First-principles data

| Crystal | observed | Functional | Computed band gap [eV] |
|---|---|---|---|
| antiperovskite Mg3NSb | Mg3NSb (Pm-3m): smallest direct gap = 1.3 eV (film, 295 K, optical absorption onset) | HSE | 1.39 |